First-principles data

When PbCu2SiS4 (P3_121) is calculated with HSE06, the calculated band-gap energy is 2.30 eV. Measurements on PbCu2SiS4 (α, trigonal) find a band gap of 1.69 eV.

We ran HSE06 on NaSr2Ni2N3 (I4/mmm) and found that its calculated band-gap energy is 0.42 eV.

When Ga(IO3)3 (P6_3) is calculated with r2SCAN+rVV10, the calculated band-gap energy is 3.88 eV. In the lab, Ga(IO3)3 (P63) shows a band gap of 3.94 eV (powder, optical measurement).

We ran r2SCAN+U on CrWF6 (R3) and found that its calculated band-gap energy is 2.52 eV.

When Lu2MnFeO6 (P2_1/c) is calculated with r2SCAN, the calculated band-gap energy is 0.46 eV.

We ran r2SCAN on LiB2C2 (Pnnm) and found that its calculated band-gap energy is 0.00 eV.

We ran HSE06 on Ca(OH)Cl (P63mc) and found that its calculated band-gap energy is 6.95 eV.

When K2CuF4 (I4/mmm) is calculated with HSE06, the calculated band-gap energy is 2.77 eV.

We ran HSE06 on Cs3BAsP (Cc) and found that its calculated band-gap energy is 2.26 eV.

When Cs2AgBiI6 (I4/m) is calculated with HSE06, the calculated band-gap energy is 1.73 eV.

We ran r2SCAN on HgCo2O4 (Fd-3m) (spin-restricted) and found that its calculated band-gap energy is 1.31 eV.

When Au2SiS4 (C2/m) is calculated with HSE06, the calculated band-gap energy is 1.35 eV.

We ran r2SCAN+rVV10 on FeCl3 (Pnnm) and found that its calculated band-gap energy is 1.18 eV.

When CsYZnF6 (Imma) is calculated with r2SCAN, the calculated band-gap energy is 5.20 eV.

We ran r2SCAN on MnFe2Au (Pmma) and found that its calculated band-gap energy is 0.00 eV.

We ran HSE06 on NaPbNbTcO6 (Cm) and found that its calculated band-gap energy is 1.56 eV.